Li8Se3SO16 (P1)
functional: PBEsol
energy of formation: -1.6 eV per atom

zinc-blende MgSe (F-43m)
functional: PBEsol
energy of formation: -1.2 eV per atom
experiment: MgSe (NaCl type (B1), Fm-3m): formation enthalpy = -272 kJ/mol (298 K)

PbSnNF (Pmm2), sheet, 1 layer
functional: rev-vdW-DF2
energy of formation: -0.5 eV per atom

V$_{2}$AsP (Amm2)
functional: PBEsol
energy of formation: -0.7 eV per atom

YScInN$_{3}$ (I4mm)
functional: PBEsol
energy of formation: -1.2 eV per atom

CsK$_{3}$Se$_{2}$S$_{4}$ (Cm)
functional: PBEsol
energy of formation: -0.8 eV per atom

AlBN$_{2}$ (P3m1)
functional: r2SCAN
energy of formation: -1.1 eV per atom

AgPS$_{3}$ (C2/m)
functional: PET-MAD-S 1.6 (machine-learned potential)
energy of formation: -0.3 eV per atom

Al3Ga5N8 (I-4m2)
functional: PBEsol
energy of formation: -0.9 eV per atom

MgZn2CdO4 (Pm)
functional: PBE
remark: doubtful: it includes the strain energy of another functional's geometry
energy of formation: -1.6 eV per atom

Sb4S3Te3 (Cm)
functional: PBE+D3(BJ)
energy of formation: -0.2 eV per atom

Cs2RbSn3I9 (P-3m1)
functional: PBE
energy of formation: -1.1 eV per atom

Ga2AlSb3 (P3m1)
functional: SCAN
remark: doubtful: it includes the strain energy of another functional's geometry
energy of formation: -0.2 eV per atom

TaPt$_{3}$S$_{8}$, free-standing 2D crystal
functional: PBEsol
remark: doubtful: it includes the strain energy of another functional's geometry
energy of formation: -0.5 eV per atom

Ga$_{4}$Se$_{2}$STe$_{3}$ (Cm)
functional: PBE+D3
remark: doubtful: it includes the strain energy of another functional's geometry
energy of formation: -0.4 eV per atom

MoFeAl (I4mm)
functional: PBEsol
energy of formation: -0.2 eV per atom

MgAl5 (C2/m)
functional: SevenNet-0 (machine-learned potential)
energy of formation: 0.0 eV per atom

VGaSb (P3112)
functional: PET-OMat-S (machine-learned potential)
energy of formation: 0.0 eV per atom

TaNbW$_{2}$As$_{8}$ (Cm)
functional: PBEsol
energy of formation: -0.3 eV per atom

ferroelectric orthorhombic zirconium(IV) oxide
functional: PBE
energy of formation: -3.4 eV per atom
experiment: ZrO2 (P21/c): formation enthalpy = -1101 kJ/mol (at 298.15 K)

AlGa$_{5}$NP$_{2}$As$_{3}$ (Cm)
functional: LDA
energy of formation: -0.4 eV per atom

BaSrTiZrO$_{6}$ (Pmmm)
functional: PBEsol
energy of formation: -3.3 eV per atom

Pb$_{6}$SSe$_{5}$ (P2/m)
functional: PBEsol
remark: doubtful: it includes the strain energy of another functional's geometry
energy of formation: -0.5 eV per atom

Mg$_{3}$Al$_{2}$O$_{6}$ (R3m)
functional: r2SCAN
remark: doubtful: it includes the strain energy of another functional's geometry
energy of formation: -3.1 eV per atom